First-principles data

crystal  space group  theory  calculated energy gap [eV]  lab value
O2 Sr1 Zn1  Cmcm  DFT (PBEsol)  2.12  O2 Sr1 Zn1 (Pnma): band gap = 3.95 eV (nanostructure, optical absorption edge)
Be1 Cu2 Ge1 Se4  Ama2  r2SCAN-L  0.00  -